r2SCAN predicts that trigonal Li6Ca3(BO3)4 (P312, trigonal) has a volume of 10.3 Å³/atom.
r2SCAN predicts that orthorhombic YBeScO4 (Pnma, orthorhombic) has a volume of 11.8 Å³/atom.
HSE06 predicts that tetragonal Mg2NCl (magnesium nitride chloride) (I-42d, tetragonal) has a volume of 17.7 Å³/atom.
r2SCAN gives monoclinic NbP2 (niobium diphosphide) (C2/m, monoclinic) a volume of 16.1 Å³/atom.
r2SCAN predicts that rhombohedral Fe4HfN5 (R3m, rhombohedral) has a volume of 11.3 Å³/atom.
r2SCAN gives tetragonal CaIr4Zn2Ge2 (I4/mmm, tetragonal) a volume of 15.9 Å³/atom.
r²SCAN+U gives monoclinic VBrCl2 (C2/c, monoclinic) a volume of 25.4 Å³/atom.
r2SCAN gives Na4Al3Si3O12(O2) (P1) a volume of 14.2 Å³/atom.
r²SCAN+rVV10 predicts that tetragonal CsCa2Br5 (I4/mcm, tetragonal) has a volume of 31.5 Å³/atom.
PBE predicts that tetragonal La2Mg2Ir3Si3 (P-4m2, tetragonal) has a volume of 20.5 Å³/atom.
PBE gives Cs2FeTiO4 (I-4) a volume of 19.3 Å³/atom.
r²SCAN+D4 predicts that rhombohedral O (oxygen) (R-3, rhombohedral) has a volume of 12.3 Å³/atom.
r2SCAN gives monoclinic Tl2FeS5 (C2, monoclinic) a volume of 27.2 Å³/atom.
r2SCAN gives trigonal Ce2UO6 (P-3m1, trigonal) a volume of 13.6 Å³/atom.
r2SCAN predicts that rhombohedral CaCoNi2 (R-3m, rhombohedral) has a volume of 14.6 Å³/atom.
r²SCAN+rVV10 gives cubic Hf3Ni3Sb4 (I-43d, cubic) a volume of 18.3 Å³/atom.
r²SCAN+U predicts that tetragonal CrTcO4 (I4_1md, tetragonal) has a volume of 10.4 Å³/atom.
r²SCAN+U predicts that Ni4AlO8 (P-1) has a volume of 9.9 Å³/atom.
r2SCAN predicts that NaLiSe (Pnma) has a volume of 19.4 Å³/atom.
r²SCAN+rVV10 predicts that monoclinic La8Mg3Al2Si7 (Pm, monoclinic) has a volume of 25.2 Å³/atom.
r²SCAN+rVV10 predicts that monoclinic Hg2SeO2F2 (P2/c, monoclinic) has a volume of 17.3 Å³/atom.
r2SCAN predicts that tetragonal MnTh2GeO3 (P4/nmm, tetragonal) has a volume of 16.4 Å³/atom.
r2SCAN predicts that cubic Cs2NaLuF6 (Fm-3m, cubic) has a volume of 18.1 Å³/atom.
In experiments on KLiTe (P4/nmm), the volume is 30.12 Å³/atom (diffraction). HSEsol predicts that tetragonal KLiTe (P4/nmm, tetragonal) has a volume of 29.1 Å³/atom.
r2SCAN gives triclinic Na3MgNbO5 (P-1, triclinic) (non-spin-polarized) a volume of 11.3 Å³/atom.
PBE gives rhombohedral Y2PtTe2 (R-3m, rhombohedral) a volume of 32.8 Å³/atom.
r2SCAN gives RbCaPt4 (Cmmm) a volume of 21.8 Å³/atom.
r2SCAN gives CsLu3F10 (P-6m2) a volume of 16.9 Å³/atom.
r2SCAN gives monoclinic Na2BiO3 (C2, monoclinic) a volume of 13.8 Å³/atom.
PBE gives tetragonal CsLiZnCl4 (I-4, tetragonal) a volume of 33.5 Å³/atom.
r2SCAN predicts that rhombohedral Li3CoNiGa3 (R3m, rhombohedral) (non-spin-polarized) has a volume of 12.4 Å³/atom.
r²SCAN+rVV10 predicts that orthorhombic NaLiAuSb (Pmmn, orthorhombic) has a volume of 22.6 Å³/atom.